## Si3GeSn2 (I-4m2), at 3 GPa
HSE06@PBE results
calculated band gap: 0.81 eV

## ScNbO$_4$ (scandium orthoniobate) (P$\bar{4}$m2)
DFT-HSE06 results
calculated band gap: 3.34 eV
observed: ScNbO4 (monoclinic wolframite-type, P2/c): band gap 4.8 eV (powder, UV-vis diffuse reflectance)

## Li$_4$OI$_2$, two-dimensional structure
DFT-HSE06 results
calculated band gap: 5.43 eV

## TiSiO4 (Cmmm), +2.4% uniaxial strain along [100]
DFT (LDA) results
calculated band gap: 1.06 eV

## cinnabar (HgS) (P3221), -1% biaxial strain in the (0001) plane
DFT-r2SCAN results
calculated band gap: 1.42 eV
observed: unstrained HgS (P3121): band gap 2.1 eV (red form)

## CuAu-I-type platinum manganese, +1% (001) biaxial strain
DFT-PBE results
calculated band gap: 0.00 eV
observed: unstrained MnPt (P4/mmm): band gap 0 eV (metallic, no gap)

## CuPt-ordered InAlP2 (R3m)
DFT-PBEsol results
calculated band gap: 1.27 eV
observed: In0.5Al0.5P (zincblende random alloy, F-43m): smallest direct gap 2.6 eV (film, low-temperature optical absorption)

## AgCrS$_2$ (silver chromium disulfide) (R3m)
revPBE results
calculated band gap: 0.80 eV

## CrNiBAs (Pm), at 6 GPa
DFT-PBE results
calculated band gap: 0.00 eV

## Ru5Rh (Pmm2)
DFT (LDA) results
calculated band gap: 0.00 eV

## FeGa$_3$ (iron trigallide) (P4$_2$/mnm), (001) biaxial strain, ε$_∥$ = +2.4%, ε$_⊥$ = 0
PBE0 results
calculated band gap: 1.59 eV

## hydrophilite (calcium dichloride), -2% (100) biaxial strain
DFT-HSE06 results
calculated band gap: 7.06 eV
observed: unstrained CaCl2 (Pnnm): band gap 10.5 eV (single crystal, XPS and quantum yield)